Computed values

Task: estimate the GGA-PBEsol result for the lithium bismuth titanium oxide LiBiTi2O6 (space group No. 146).
Answer: harmonic mean of the directional hole effective masses 1.992 mₑ

Task: estimate the r²SCAN result for CsLuHf2O6 (space group Amm2) (at 1.5 GPa).
Answer: a 8.180 Å, lattice constant b 5.772 Å, c lattice constant 5.934 Å, ρ_calc 9.019 g/cm3, average nearest-neighbor distance ⟨dNN⟩ 2.135 Å and ⟨dNN⟩ (Hf site, 4-fold coordination) 2.042 Å

Q: What does GGA-PBE give for the tungsten molybdenum sulfide WMoS4 (space group No. 187) (biaxial ε∥ = +1%, (0001) plane)?
A: The calculated minimum direct energy gap is 1.417 eV.
Experiment gives unstrained WMoS4 (alloy, P63/mmc) a smallest direct gap of 1.85 eV (photoluminescence).

Q: What does GGA-PBEsol give for ScTe (space group F-43m)?
A: The mean atomic volume is 33 Å^3/atom.
In the lab, ScTe (P63/mmc) shows a volume of 24.71 Å³/atom (293 K, diffraction).

Task: estimate the PBE+D4 result for the gallium aluminum arsenide Ga2AlAs3 (space group No. 156).
Answer: mean atomic volume 23 Å^3/atom

Task: estimate the PET-OMAD-S (machine-learned potential) result for Ti2NbMoAl12 (space group Pmmm) (-0.5% biaxial strain in the (100) plane).
Answer: mean atomic volume 15 Å^3/atom

Task: estimate the DFT-LDA result for a two-dimensional structure of GaSbSe2Te (remark: doubtful).
Answer: EA 5.3 eV

Task: estimate the GGA-PBEsol result for δ-tungsten mononitride (space group No. 187) (at a pressure of 4 GPa) (remark: without LO-TO splitting).
Answer: ω_max(Γ) 495 cm-1

Task: estimate the MACE-MPA-0 (machine-learned potential) result for CsKFe4As4 (space group Cmmm).
Answer: bulk modulus B 58 GPa

Task: estimate the MACE-MPA-0 (machine-learned potential) result for ZrNb2CN2 (space group No. 164).
Answer: mean atomic volume 12 Å^3/atom

Task: estimate the GGA-PBE result for Zr3Si3N8 (space group No. 174).
Answer: mean atomic volume 14 Å^3/atom

Q: What does HSEsol give for TiGeSi2O8 (space group No. 156) (at a pressure of 15 GPa)?
A: The calculated band gap is 6.3 eV.

Q: What does PBE+D3(BJ) give for a two-dimensional structure of In2TeSe (remark: without LO-TO splitting)?
A: The ω_max(Γ) is 216 cm-1.

Task: estimate the GGA-PBE result for Mg4As2O9 (space group No. 147) (at a pressure of 2 GPa) (remark: doubtful).
Answer: harmonic mean of the directional hole effective masses 2.316 mₑ

Task: estimate the rev-vdW-DF2 result for the Ca-Hf-Li-Sn compound CaHfLi2Sn4 (space group No. 123) (lattice fixed to that of CaHfAg2Sn4) (remark: doubtful).
Answer: density of electronic states g(E) within roughly 0.2 eV on either side of the Fermi level 0.383 states/eV per atom

Q: What does GGA-PBEsol give for antiperovskite YPd3B?
A: The bulk modulus B is 161 GPa.